PET-OMAD-S (machine-learned potential) gives AuAsO4 (C2/c, #15) (remark: doubtful: it relaxed to a cell whose proportions differ from the given one's by over 8%) an average lattice thermal conductivity at room temperature of 6.503 W/mK and a Tr(κL)/3 at room temperature with zero isotopic mass variance of 6.505 W/mK.
PET-OMat-S (machine-learned potential) predicts that ZnMg6O7 (R-3m, #166) (at 4 GPa) has an average lattice thermal conductivity at room temperature of 14.51 W/mK, an in-plane (⊥ c) lattice thermal conductivity at room temperature of 17.13 W/mK, a lattice thermal conductivity in the c direction at room temperature of 9.264 W/mK and a Tr(κL)/3 at room temperature with zero isotopic mass variance of 15.37 W/mK.
DFT-r2SCAN gives Al4ZnCdO8 (F-43m, #216) (remark: doubtful) an average lattice thermal conductivity at room temperature of 10.94 W/mK and a Tr(κL)/3 at room temperature with zero isotopic mass variance of 11.16 W/mK.
DFT-r2SCAN gives PbRhZrLi (F-43m, #216) an average lattice thermal conductivity at room temperature of 7.892 W/mK and a Tr(κL)/3 at room temperature with zero isotopic mass variance of 8.063 W/mK.
PET-OMAD-S+D3(BJ) (machine-learned potential) gives zinc-blende GaP (F-43m) an average lattice thermal conductivity at room temperature of 104.2 W/mK and a Tr(κL)/3 at room temperature with zero isotopic mass variance of 118.0 W/mK. In experiments on it, the thermal conductivity is 0.8 W/(cm K).
PET-OMat-S (machine-learned potential) gives 2H delafossite CuYO2 (at 2.5 GPa) an average lattice thermal conductivity at room temperature of 17.26 W/mK, an in-plane (⊥ c) lattice thermal conductivity at room temperature of 15.52 W/mK, a lattice thermal conductivity in the c direction at room temperature of 20.73 W/mK and a Tr(κL)/3 at room temperature with zero isotopic mass variance of 17.40 W/mK.
PET-OMat-S (machine-learned potential) gives delafossite CuAlO2 (R-3m) (+2% uniaxial strain along [0001]) an average lattice thermal conductivity at room temperature of 46.05 W/mK, an in-plane (⊥ c) lattice thermal conductivity at room temperature of 41.15 W/mK, a lattice thermal conductivity in the c direction at room temperature of 55.85 W/mK and a Tr(κL)/3 at room temperature with zero isotopic mass variance of 46.59 W/mK. In the lab, unstrained CuAlO2 (delafossite, R-3m) shows a thermal conductivity of 3.5 W/(m K) (298 K, bulk material) and a thermal conductivity of 3.5 W/(m K) (298 K).
DFT-r2SCAN gives Zn4SSe3 (P-43m, #215) an average lattice thermal conductivity at room temperature of 15.81 W/mK and a Tr(κL)/3 at room temperature with zero isotopic mass variance of 16.49 W/mK.
PET-MAD-S 1.6 (machine-learned potential) predicts that β-Si3N4 (P63/m) has an average lattice thermal conductivity at room temperature of 164.8 W/mK, an in-plane (⊥ c) lattice thermal conductivity at room temperature of 109.2 W/mK, a lattice thermal conductivity in the c direction at room temperature of 276.2 W/mK and a Tr(κL)/3 at room temperature with zero isotopic mass variance of 172.7 W/mK. When it is measured, the thermal conductivity is 20 W/(m K) (ceramic, 300 to 1260 K, hot-pressed, mean over range), the thermal conductivity is 69 W/(m K) (in the basal plane, 300 K) and the thermal conductivity is 180 W/(m K) (β, along c, from thermal diffusivity).
PET-OMAD-S+D3(BJ) (machine-learned potential) predicts that TiGeO4 (I-4m2) (-1.2% biaxial strain in the (001) plane) has an average lattice thermal conductivity at room temperature of 18.00 W/mK, an in-plane (⊥ c) lattice thermal conductivity at room temperature of 20.89 W/mK, a lattice thermal conductivity in the c direction at room temperature of 12.23 W/mK and a Tr(κL)/3 at room temperature with zero isotopic mass variance of 18.26 W/mK.
PET-OMat-S+D3(BJ) (machine-learned potential) gives ZnSiN2 (R-3m, #166) (at 2 GPa) an average lattice thermal conductivity at room temperature of 14.13 W/mK, an in-plane (⊥ c) lattice thermal conductivity at room temperature of 16.97 W/mK, a lattice thermal conductivity in the c direction at room temperature of 8.448 W/mK and a Tr(κL)/3 at room temperature with zero isotopic mass variance of 14.57 W/mK.
DFT-r2SCAN predicts that SnCdAg2S2Se2 (Fmm2, #42) (remark: doubtful: two programs disagree under PBEsol) has an average lattice thermal conductivity at room temperature of 0.806 W/mK and a Tr(κL)/3 at room temperature with zero isotopic mass variance of 0.809 W/mK.
DFT-r2SCAN gives GaNaO2 (I-42d, #122) an average lattice thermal conductivity at room temperature of 7.015 W/mK, an in-plane (⊥ c) lattice thermal conductivity at room temperature of 7.006 W/mK, a lattice thermal conductivity in the c direction at room temperature of 7.032 W/mK and a Tr(κL)/3 at room temperature with zero isotopic mass variance of 7.032 W/mK.
DFT-PBEsol predicts that V2InAlO8 (C2/m, #12) has an average lattice thermal conductivity at room temperature of 10.64 W/mK and a Tr(κL)/3 at room temperature with zero isotopic mass variance of 10.65 W/mK.
DFT-r2SCAN gives TaAlO4 (I41md, #109) (remark: doubtful) an average lattice thermal conductivity at room temperature of 10.56 W/mK, an in-plane (⊥ c) lattice thermal conductivity at room temperature of 10.53 W/mK and a Tr(κL)/3 at room temperature with zero isotopic mass variance of 10.57 W/mK. As measured, TaAlO4 (C2/m) has a thermal conductivity of 3.9 W/(m K) (polycrystal, 94.5% dense, 298 K, laser flash with DSC heat capacity).
PET-MAD-S 1.6 (machine-learned potential) predicts that In2Ga3AlAs6 (P3m1) has an average lattice thermal conductivity at room temperature of 17.59 W/mK, an in-plane (⊥ c) lattice thermal conductivity at room temperature of 20.45 W/mK, a lattice thermal conductivity in the c direction at room temperature of 11.86 W/mK and a Tr(κL)/3 at room temperature with zero isotopic mass variance of 17.76 W/mK.
DFT-r2SCAN gives ZnSiO3 (R3c, #161) (remark: doubtful) an average lattice thermal conductivity at room temperature of 10.87 W/mK, a lattice thermal conductivity in the c direction at room temperature of 11.26 W/mK and a Tr(κL)/3 at room temperature with zero isotopic mass variance of 11.10 W/mK.
PET-OMat-S (machine-learned potential) predicts that wurtzite MgTe has an average lattice thermal conductivity at room temperature of 12.64 W/mK, an in-plane (⊥ c) lattice thermal conductivity at room temperature of 11.99 W/mK, a lattice thermal conductivity in the c direction at room temperature of 13.95 W/mK and a Tr(κL)/3 at room temperature with zero isotopic mass variance of 13.15 W/mK.
PET-MAD-S 1.6+D3(BJ) (machine-learned potential) predicts that Ca4S3Se (Pm-3m, #221) has an average lattice thermal conductivity at room temperature of 15.68 W/mK and a Tr(κL)/3 at room temperature with zero isotopic mass variance of 16.40 W/mK.
PET-OMAD-S+D3(BJ) (machine-learned potential) predicts that TaLaO4 (I41/amd, #141) has an average lattice thermal conductivity at room temperature of 2.675 W/mK, an in-plane (⊥ c) lattice thermal conductivity at room temperature of 2.451 W/mK, a lattice thermal conductivity in the c direction at room temperature of 3.121 W/mK and a Tr(κL)/3 at room temperature with zero isotopic mass variance of 2.676 W/mK.
r2SCAN+rVV10 predicts that h-BN (P63/mmc, #194) (+1% uniaxial strain along [11-20]) (remark: doubtful: two programs disagree under rev-vdW-DF2) has an average lattice thermal conductivity at room temperature of 291.7 W/mK, a lattice thermal conductivity in the c direction at room temperature of 8.547 W/mK and a Tr(κL)/3 at room temperature with zero isotopic mass variance of 351.7 W/mK. Experimentally, unstrained BN (hexagonal, P63/mmc) has a thermal conductivity of 19 W/(m K) (ceramic, 323 K, hot-pressed, parallel to pressing direction) and a thermal conductivity of 3 W/(m K) (along c, approximate value).
DFT-r2SCAN gives CdLiTeI (R3m, #160) an average lattice thermal conductivity at room temperature of 2.768 W/mK, an in-plane (⊥ c) lattice thermal conductivity at room temperature of 3.091 W/mK, a lattice thermal conductivity in the c direction at room temperature of 2.122 W/mK and a Tr(κL)/3 at room temperature with zero isotopic mass variance of 2.787 W/mK.
PET-OMat-S (machine-learned potential) predicts that zinc-blende SrO has an average lattice thermal conductivity at room temperature of 27.04 W/mK and a Tr(κL)/3 at room temperature with zero isotopic mass variance of 27.27 W/mK. When SrO (rocksalt, Fm-3m) is measured, the thermal conductivity is 0.12 W/(cm K), or 12 W/(m K) (298 K).
PET-OMAD-S (machine-learned potential) predicts that CdMgSTe (P3m1, #156) has an average lattice thermal conductivity at room temperature of 6.128 W/mK, an in-plane (⊥ c) lattice thermal conductivity at room temperature of 6.118 W/mK, a lattice thermal conductivity in the c direction at room temperature of 6.148 W/mK and a Tr(κL)/3 at room temperature with zero isotopic mass variance of 6.296 W/mK.